Formula, Space group, System, experimental value, Theory, Remark, Result
ordered RuGe0.5Si0.5, P2_1, -, "RuGe0.5Si0.5 (alloy, P213): band gap = 0.2 eV (electrical transport)", DFT (PBE), -, calculated bandgap 0.15 eV
rhombohedral In2O3, -, "(0001)-oriented surface, 4.8 Å thin film", "bulk In2O3 (corundum type, R-3c): band gap = 3.0 eV (approximate)", DFT (PBEsol), -, calculated bandgap 1.26 eV
AlCl3, R-3c, "neutral antisite Al on the Cl sublattice, 32-atom host supercell, Cl-rich regime", -, SevenNet-l3i5 (machine-learned potential), -, formation energy E_f 8.94 eV
NbSSe, R3m, -, -, optB88-vdW, -, density of electronic states g(E) within roughly 0.2 eV on either side of the Fermi level 0.906 states/eV per atom; average band velocity magnitude at E_F 2.261 10⁵ m/s
AlBNAs, Cm, "(010) surface, 6.6 Å film", -, DFT (PBEsol), -, E_vac − E_CBM 4.08 eV
In2GaTe2Se, P3m1, "(11-20) surface, 8.4 Å film", -, DFT (PBEsol), -, surface energy per unit area 0.27 J m⁻²
3R-CuInO2, -, "(11-20)-oriented surface, 5.0 Å thin film", -, DFT (PBEsol), -, average nearest-neighbor distance ⟨d_NN⟩ 1.878 Å; distance between the top and bottom atomic planes of the slab 3.245 Å; min. internuclear distance 1.783 Å
2H-SnS2, P-3m1, -, -, DFT-LDA, -, mean atomic volume 21.7 Å^3/atom
orthorhombic NiSi, Pnma, "(001)-oriented surface, 11.2 Å thin film", -, r2SCAN meta-GGA, -, density of electronic states g(E) within roughly 0.2 eV on either side of the Fermi level 0.385 states/eV per atom
InAl2N3, P3m1, "neutral Al monovacancy (VAl) (site 3 of 4), 36-site supercell, all Δμ = 0 relative to the elemental phases", -, DFT (PBE), doubtful: it includes the strain energy of another functional's geometry, formation energy E_f 8.13 eV
InAlSTe2, -, "I substituting for Te (ITe) (6-fold site) in a sheet, doped with 12.5% iodine", -, DFT (PBE), -, density of electronic states g(E) within roughly 0.4 eV on either side of the Fermi level 0.262 states/eV per atom
CsGeBrCl2, Cm, -, -, DFT (PBE), -, calculated bandgap 1.57 eV